GW (G0W0 from r²SCAN) gives aluminate sodalite Ca₄Al₆O₁₂S a calculated Eg (direct) of 6.28 eV, a spectral weight of the quasiparticle peak at the VBM of 0.79 and a CBM quasiparticle weight Z of 0.86.
HSE06 hybrid DFT gives NaLuGeO₄ (No. 62) a calculated Eg (direct) of 5.54 eV, a calculated energy gap including spin-orbit interaction of 5.51 eV and a calculated lowest direct energy gap with spin–orbit effects of 5.52 eV.
HSE06 hybrid DFT predicts that Ba2Ag2Se3 (C2/m) has a calculated Eg (direct) of 2.05 eV and a calculated energy gap including spin-orbit interaction of 2.01 eV.
HSE06 hybrid DFT predicts that Tl₂ReI₂Cl₄ (No. 12) has a calculated Eg (direct) of 2.45 eV.
HSE06 hybrid DFT gives LaRhF₇ (No. 14) a calculated Eg (direct) of 2.39 eV.
HSE06 hybrid DFT predicts that Sr₂MgAs₂ (No. 36) has a calculated Eg (direct) of 1.89 eV and a calculated energy gap including spin-orbit interaction of 1.78 eV.
HSE06 hybrid DFT predicts that Rb2NaMoF6 (Fm-3m) has a calculated Eg (direct) of 4.76 eV.
HSE06 hybrid DFT predicts that CsK₂MnBr₅ (No. 140) has a calculated Eg (direct) of 4.94 eV.
HSE06 hybrid DFT predicts that CaSn₃S₄ (No. 6) has a calculated Eg (direct) of 0.91 eV, a calculated energy gap including spin-orbit interaction of 0.70 eV and a calculated lowest direct energy gap with spin–orbit effects of 0.84 eV.
HSE06 hybrid DFT predicts that GaIrSe₃ (No. 62) has a calculated Eg (direct) of 2.36 eV, a calculated energy gap including spin-orbit interaction of 2.23 eV and a calculated lowest direct energy gap with spin–orbit effects of 2.25 eV.
HSE06 hybrid DFT gives YAgMgF6 (P42nm) a calculated Eg (direct) of 5.16 eV and a calculated energy gap including spin-orbit interaction of 4.87 eV.
r²SCAN+U predicts that RbPb₂PuBr₈ (No. 10) has a calculated Eg (direct) of 1.89 eV and a calculated energy gap including spin-orbit interaction of 1.69 eV.
When BiCuOS (P4/nmm) is measured, the band gap is 1.07 eV (powder, infrared diffuse reflectance). When BiCuOS (P4/nmm) is measured, the band gap is 1.07 eV (approximate). HSE06 hybrid DFT gives BiCuOS (C2221) a calculated Eg (direct) of 2.01 eV, a calculated energy gap including spin-orbit interaction of 1.57 eV and a calculated lowest direct energy gap with spin–orbit effects of 1.73 eV.
HSE06 hybrid DFT predicts that C14H18N6 (P-1) has a calculated Eg (direct) of 5.22 eV and a calculated energy gap including spin-orbit interaction of 5.03 eV.
HSE06 hybrid DFT gives Ba₃Sb₂Se₇ (No. 15) a calculated Eg (direct) of 2.01 eV, a calculated energy gap including spin-orbit interaction of 1.94 eV and a calculated lowest direct energy gap with spin–orbit effects of 1.95 eV.
HSE06 hybrid DFT predicts that CrO(PO₄) (No. 9) has a calculated Eg (direct) of 3.49 eV.
HSE06 hybrid DFT gives Cs₂Ce₂TiS₆ (No. 12) a calculated Eg (direct) of 2.12 eV.
HSE06 hybrid DFT gives Na₄GaCl₅ (No. 12) a calculated Eg (direct) of 4.82 eV and a calculated energy gap including spin-orbit interaction of 4.58 eV.
HSE06 hybrid DFT gives La₄Co₃RuO₁₂ (No. 2) a calculated Eg (direct) of 1.77 eV.
HSE06 hybrid DFT predicts that alpha-CaSiO₃ (No. 15) has a calculated Eg (direct) of 6.54 eV and a calculated energy gap including spin-orbit interaction of 6.54 eV.
HSE06 hybrid DFT predicts that KRuCl4 (P-1) has a calculated Eg (direct) of 1.88 eV.
HSE06 hybrid DFT predicts that Li₂ZrBr₆ (No. 162) has a calculated Eg (direct) of 3.87 eV, a calculated energy gap including spin-orbit interaction of 3.63 eV and a calculated lowest direct energy gap with spin–orbit effects of 3.70 eV.
HSE06 hybrid DFT predicts that AcCoN₃ (No. 12) has a calculated Eg (direct) of 1.81 eV, a calculated energy gap including spin-orbit interaction of 1.60 eV and a calculated lowest direct energy gap with spin–orbit effects of 1.80 eV.
HSE06 hybrid DFT gives Na₂Mn₃Br₈ (No. 166) a calculated Eg (direct) of 4.41 eV.